Computed values

compound, space group, case, method, remark, result, lab value
C3NTi4, "Pm-3m, cubic", -, PET-MAD-S 1.6 (machine-learned potential), -, formation energy -1.31 eV atom⁻¹, -
indium monoarsenide, -, uniaxial strain ∥ [111]: -0.75%, PBEsol, without LO-TO splitting, highest optical phonon frequency at Γ 210 1/cm, "unstrained InAs (zinc blende, F-43m): highest zone-centre phonon 218.7 cm⁻¹ (300 K, micro-Raman backscattering)"
GaAl5As6 (gallium aluminum arsenide), "P3m1, trigonal", -, SevenNet-0 (machine-learned potential), -, volume 23.5 A^3/atom, -
AlAsB3N3, "Pmm2, orthorhombic", -, r²SCAN+D3(BJ), -, volume 11.9 A^3/atom, -
ordered Hf0.25Zr0.5Ti0.25O2, "P-4m2, tetragonal", under 4 GPa pressure, PBEsol, -, volume 10.5 A^3/atom, -
KLaTi2O6, Pmm2, -, PBE, -, unit cell dimension a 3.926 Å; cell parameter along the b axis 7.856 Å; c-axis lattice parameter 4.001 Å; volumetric mass density 4.975 g/cc; nearest-neighbor distance averaged over all atoms 2.066 Å; minimum distance from Ti to its nearest neighbors 1.859 Å, -
Ba2ZnS3 (barium zinc sulfide), "P-6, hexagonal", -, PBE, -, formation energy -1.36 eV atom⁻¹, -
NbW2MoS8, P3m1, -0.5% biaxial strain in the (0001) plane, r²SCAN+D3(BJ), -, volume 18.1 A^3/atom, -
CuZnS2 (copper zinc sulfide), "P3m1, trigonal", -, r²SCAN, -, average DOS within approximately ±0.2 eV of the Fermi level 0.465 states/eV per atom; average Fermi velocity 3.958 10⁵ m/s, -
Cs3Mn2NiO6 (cesium manganese nickel oxide), "P1, triclinic", -, r²SCAN, -, "computed Eg sampled on the k-grid (possibly larger than the full-zone gap, set to 0 when less than 0.1 eV) 1.14 eV", -
ordered Ta0.5Nb0.5C, "R-3m, rhombohedral", "under biaxial strain of +3% in the (0001) plane, other dimensions fixed", PBE, without LO-TO splitting, highest optical phonon frequency at Γ 615 1/cm, -
BrClTi, "Fddd, orthorhombic", -, LDA, doubtful: it includes the strain energy of another functional's geometry, formation energy -1.31 eV atom⁻¹, -
Sb3GaSe4Te2, -, "sheet, +6% biaxial strain in its plane", PBE, doubtful, ionization energy 5.04 eV, -
W2CoCu intermetallic, "P4/mmm, tetragonal", -, WC, -, average DOS within approximately ±0.2 eV of the Fermi level 0.868 states/eV per atom; average Fermi velocity 3.629 10⁵ m/s, -
ScGa3O6 (scandium gallium oxide), "Cm, monoclinic", under biaxial strain of +0.8% in the (001) plane, PET-OMat-S (machine-learned potential), -, strain energy per atom 0.719 meV per atom; average in-plane stress (tensile positive) 1.467 GPa, -
HfNb4C5 (hafnium niobium carbide), "R-3m, rhombohedral", under biaxial strain of +2.4% in the (0001) plane, r²SCAN+rVV10, -, strain energy per atom 23.83 meV per atom; average in-plane stress (tensile positive) 13.87 GPa, -
LaInSc2O6, R3, -, MACE-MPA-0 (machine-learned potential), without LO-TO splitting, highest optical phonon frequency at Γ 586 1/cm, -
ferroelectric orthorhombic hafnium(IV) oxide, -, "under biaxial strain of -3.6% in the (001) plane, other dimensions fixed", PBE, -, computed minimum vertical band gap 4.610 eV, unstrained HfO2 (phase not stated): smallest direct gap 5.9 eV
Mo2S4Se2W, "Cm, monoclinic", "under uniaxial strain of +1.5% in the [010] direction, other dimensions fixed", PBE+D3(BJ), -, mh* (harmonic average over directions) 0.711 m_e; strain energy per atom 2.538 meV per atom; stress along the uniaxial loading direction (positive for tension) 3.136 GPa, -
ordered Hf0.5Zr0.5S2, "P-4m2, tetragonal", at the lattice parameters of HfVS4, PBEsol, -, nearest-neighbor distance averaged over all atoms 2.472 Å; ⟨d⟩ from the Zr site to its 8 NNs 2.609 Å, -
As2GaIn2P, "Cm, monoclinic", under biaxial strain of +1% in the (001) plane, SevenNet-l3i5 (machine-learned potential), -, strain energy per atom 1.617 meV per atom; average in-plane stress (tensile positive) 0.972 GPa, -
Ti3V2N5 (titanium vanadium nitride), "R-3m, rhombohedral", uniaxial strain ∥ [0001]: +3%, PBEsol, -, average DOS within approximately ±0.2 eV of the Fermi level 0.511 states/eV per atom; stress along the uniaxial loading direction (positive for tension) 12.35 GPa, -
Cd4SeTe3, R3m, +2% biaxial strain in the (10-10) plane, PBEsol, -, unit cell dimension a 4.478 Å; c-axis lattice parameter 45.13 Å; volumetric mass density 5.681 g/cc; nearest-neighbor distance averaged over all atoms 2.756 Å; minimum distance from Cd to its nearest neighbors 2.661 Å; maximum first-shell Cd–neighbour separation r_max 2.843 Å, -
cubic caesium lead fluoride, "Pm-3m, cubic", -, PBE+D3(BJ), -, volume 23.0 A^3/atom, volume 22.12 Å³/atom (diffraction)
HfS2, -, "sheet, +3% biaxial strain in its plane", PBE, without LO-TO splitting, highest optical phonon frequency at Γ 299 1/cm, -
Al3B4N7, "Cm, monoclinic", under 8 GPa pressure, HSE06@PBE, -, computed minimum vertical band gap 4.170 eV, -
titanium(IV) carbide, "P3m1, trigonal", -, PBE, -, lowest optical-branch frequency at the BZ center (negative for an imaginary mode) -199.6 1/cm, -
HgZn3S3Se, P3m1, -, Stillinger-Weber (force field), without LO-TO splitting, highest optical phonon frequency at Γ 454 1/cm, -
CuVSSe, Pmm2, +0.5% biaxial strain in the (001) plane, AM05, -, average DOS within approximately ±0.2 eV of the Fermi level 0.440 states/eV per atom; average Fermi velocity 2.494 10⁵ m/s; electron spin polarization in an energy window around EF 99.88 %; maximum atom-resolved spin moment 1.889 Bohr magnetons, -
Y3Co6Sb5 (yttrium cobalt antimonide), "Pmmn, orthorhombic", -, PBE, -, magnetic moment 0.25 μ_B/atom, -
trigermanium tetranitride, "I-43d, cubic", -, SevenNet-l3i5 (machine-learned potential), -, K0 182 GPa, "Ge3N4 (γ, spinel, Fd-3m): bulk modulus 295 GPa (equation of state)"
CdAs (cadmium arsenide), "Pbca, orthorhombic", -, PBEsol, -, maximum first-shell Cd–neighbour separation r_max 3.058 Å, -